Simulation summary

| crystal | symmetry | system | method | remark | result | measured |
|---|---|---|---|---|---|---|
| fluorite-type cobalt disilicide | - | +3% [111] uniaxial strain | GFN1-xTB (tight binding) | - | lowest optical phonon at the zone centre (negative if imaginary) 294.1 cm⁻¹ | - |
| 4H-silicon carbide | P6₃mc | (0001) in-plane biaxial strain of +2.4% | PET-OMAD-S+D3(BJ) (machine-learned potential) | without LO-TO splitting | highest zone-center phonon frequency 892 cm-1 | unstrained SiC (3C (zinc blende), F-43m): highest zone-centre phonon 797.5 cm⁻¹ (292 K, FTIR reflectance) |
| trigonal ordered AlTe₀.₅Se₀.₂₅S₀.₂₅ | P3m1 | - | PBE+D3(BJ) | doubtful | lattice constant c 16.47 Å | - |
| LiAg2Al | Fm-3m | - | TPSS | - | theoretical band gap 0.0 eV | - |
| tetragonal ZnSnO₂ | P4mm | - | DFT (LDA) | doubtful | hole mass (harmonic mean over directions) 0.819 m_e | - |
| trigonal YScInN₃ | P3m1 | (10-10) in-plane biaxial strain of +1.6% | PBE0 | - | theoretical smallest direct gap 3.810 eV | - |
| ordered W₀.₅Mo₀.₅Te₂ | - | 2D form | DFT-PBEsol | - | lattice constant a 3.423 Å; lattice constant b 6.262 Å; mean distance to the nearest neighbour 2.724 Å; height between the outermost atoms 4.138 Å | - |
| orthorhombic erbium niobate | Cmmm | - | MACE-MPA-0 (machine-learned potential) | - | lowest optical phonon at the zone centre (negative if imaginary) -202.9 cm⁻¹ | - |
| Pb2ZrTiO6 | P4mm | - | DFT-HSE06 | - | theoretical smallest direct gap 3.821 eV | - |
| SnSSe | - | 2D form | HSE06@PBE | - | theoretical band gap 1.6 eV | - |
| rhombohedral SrAl₂TiO₆ | R32 | - | DFT-HSE06 | - | theoretical smallest direct gap 3.220 eV | - |
| rhombohedral PdNi | R-3m | (0001) plane strained biaxially by +1.5%, remaining dimensions unchanged | MEAM (force field) | - | energy relative to the unstrained cell 7.598 meV/atom; mean in-plane stress, positive in tension 5.864 GPa | - |
| trigonal ordered Mg₂Ge₀.₅Si₀.₅O₄ | P3m1 | - | mBJ | - | theoretical band gap 6.3 eV | - |
| cubic ordered Ba₀.₅Sr₀.₅ZrO₃ | Fm-3m | - | DFT-PBE | - | formation energy -3.3 eV/atom | - |
| B1 magnesium selenide | - | - | PET-OMat-S (machine-learned potential) | - | longitudinal speed of sound in a polycrystal 5.383 km/s; transverse speed of sound in a polycrystal 3.198 km/s; elastic Debye temperature 382.9 K | - |
| tetragonal ordered Hf₀.₅Zr₀.₅O₂ | P4/mmm | - | mBJ | doubtful | hole mass (harmonic mean over directions) 0.758 m_e | - |